Simulation summary

## lanthanum yttriate in Cm
r²SCAN results
atomic volume: 15.2 Å3/atom

## GaI in C2/m
rev-vdW-DF2 results
atomic volume: 34.0 Å3/atom

## C2 N4 Nb3 Ta3 in Cm, at 5 gigapascals
r²SCAN results
atomic volume: 10.6 Å3/atom

## GaAlO3 in Cm, -0.75% biaxial strain in the (001) plane
PBEsol results
atomic volume: 9.9 Å3/atom

## TlLiOS in P4/nmm
PBE+D3(BJ) results
atomic volume: 15.8 Å3/atom

## Hg2 S1 Te1 in R3m
Stillinger-Weber (force field) results
atomic volume: 29.0 Å3/atom

## Ag1 Pt3 in Cmmm, -1.5% [001] uniaxial strain
EAM (force field) results
atomic volume: 15.0 Å3/atom
observed: unstrained Ag1 Pt3 (Pm-3m): volume = 14.83 Å³/atom (diffraction)

## Ga4Sn3Pb in I-42m
PET-OMAD-S (machine-learned potential) results
atomic volume: 23.3 Å3/atom

## indium gallium zinc oxide in R3m
CHGNet 0.3.0 (machine-learned potential) results
atomic volume: 12.2 Å3/atom

## B4N3P in P-6m2
PET-MAD-S 1.6+D3(BJ) (machine-learned potential) results
atomic volume: 11.4 Å3/atom

## Cu1 F1 Mg1 N1 in P3m1
PBEsol results
atomic volume: 13.3 Å3/atom

## PbH2GeO4 in I-42d
r²SCAN results
atomic volume: 11.7 Å3/atom

## calomel (mercury monochloride)
rev-vdW-DF2 results
atomic volume: 27.8 Å3/atom
observed: volume = 27.35 Å³/atom (diffraction)

## Hf4 N5 Zr1 in I4/mmm, (001)-plane biaxial strain: +1%
LDA results
atomic volume: 11.4 Å3/atom

## Hf1 N5 Zr4 in I4/m
PET-OMat-S (machine-learned potential) results
atomic volume: 12.0 Å3/atom

## O6 Pb1 Sn1 Sr2 in I4/m
PBE results
atomic volume: 14.6 Å3/atom

## Sn in Pm-3m
PBE results
atomic volume: 29.3 Å3/atom
observed: Sn (I41/amd): volume = 27.05 Å³/atom (diffraction)

## As1 In2 P1 in P-4m2, (001)-plane biaxial strain: +1.2%
r²SCAN results
atomic volume: 27.4 Å3/atom

## Mg2 Se2 Te3 Zn3 in R3m
PBE results
atomic volume: 28.6 Å3/atom

## Ag2 Cu1 In1 in Pmn2_1
r²SCAN results
atomic volume: 16.9 Å3/atom

## Ge1 Si1 Ti1 in C2/c, +1% [001] uniaxial strain
PBE results
atomic volume: 15.2 Å3/atom

## Ge4 S1 Se1 Te2 in Pmm2
PBE results
atomic volume: 25.0 Å3/atom

## Ag2InTaO5 in P4mm
r²SCAN results
atomic volume: 14.4 Å3/atom

## Li2Co3TaO8 in R-3m
MACE-MPA-0 (machine-learned potential) results
atomic volume: 10.2 Å3/atom

## ZrSi7C8 in Pm
r²SCAN results
atomic volume: 11.0 Å3/atom

## Al1 Ga2 N6 Sc3 in Cm
PET-OMat-S (machine-learned potential) results
atomic volume: 12.6 Å3/atom

## Re1 S4 W1 in P-3m1
PBE+D3(BJ) results
atomic volume: 17.1 Å3/atom

## wurtzite cadmium(II) telluride, -1.5% [0001] uniaxial strain
bond-order (force field) results
atomic volume: 33.9 Å3/atom
observed: unstrained CdTe (F-43m): volume = 34.01 Å³/atom (diffraction)

## chalcopyrite MgSiN2 in I-42d, -2.4% biaxial strain in the (001) plane
r2SCAN+D4 results
atomic volume: 10.3 Å3/atom

## Co1 Fe2 Ni1 in Pmma
MEAM (force field) results
atomic volume: 11.5 Å3/atom

## Mo1 S4 W1 in P-6m2, at 0.5 gigapascals
SevenNet-0+D3(BJ) (machine-learned potential) results
atomic volume: 17.0 Å3/atom

## Al2 Ta1 Ti1 in C2/m
MACE-MPA-0 (machine-learned potential) results
atomic volume: 16.3 Å3/atom